First-principles data

W-Cu-Zn compound WCu2Zn (space group P4/mmm); DFT-HSE06 (remark: doubtful); mean Fermi speed 7.429 10⁵ m/s
gallium aluminum indium nitride (Ga4AlInN6) (space group Cmmm), +1.6% uniaxial strain along [001]; DFT-HSE06 (remark: without LO-TO splitting); top zone-centre optical mode 712 cm⁻¹
Hf2Ir2Co2InSn (space group P-4m2), on the lattice of Hf2Ir2Co2ZnIn; DFT-PBEsol; net spin moment 0.4 μ_B/atom
Pu2SOBr2 (space group P-4m2); DFT-PBEsol (remark: doubtful); calculated bandgap 0.0 eV
D88 Mn5Ge3; DFT-PBEsol; net spin moment 1.5 μ_B/atom; vs observed: net moment = 1.62 μB/atom (on a bulk sample)
Mn3Si2Te6 (space group P-31c); DFT-PBEsol (remark: not the ground state); near-Fermi-level density of states (DOS, window half-width ≈ 0.4 eV) 0.573 states/eV per atom; spin polarization near EF -12.57 %; largest on-site spin moment 3.858 Bohr magnetons; vs observed: ordered moment = 4.55 μB (for Mn, neutron diffraction)
Li2NaTaSe2S2 (space group Fmm2); PET-MAD-S 1.6 (machine-learned potential); heat of formation -1.3 eV atom⁻¹
yttrium manganese osmium silicide (Y2Mn3OsSi4) (space group P-4m2); PBEsol+SOC; near-Fermi-level density of states (DOS, window half-width ≈ 0.2 eV) 0.419 states/eV per atom; largest on-site spin moment 2.398 Bohr magnetons; maximum absolute local orbital moment 0.108 Bohr magnetons
Ba2FeF6 (space group I4/mmm), spins ferromagnetic; DFT-r2SCAN; heat of formation -3.6 eV atom⁻¹
ZnGaAlSe2TeS (space group P1); DFT-PBEsol; density 4.673 g cm⁻³; nearest-neighbor distance averaged over all atoms 2.384 Å; a-axis lattice constant 6.680 Å; b 7.939 Å; unit cell dimension c 10.42 Å; Zn-site bond length averaged over the 4 nearest neighbours 2.477 Å
HgPbSe2 (space group P-4m2); PET-OMat-S (machine-learned potential); heat of formation -0.3 eV atom⁻¹
Cd-Co-Sn compound Cd2CoSn (space group P6_3/mmc); SevenNet-l3i5 (machine-learned potential) (remark: without LO-TO splitting); top zone-centre optical mode 180 cm⁻¹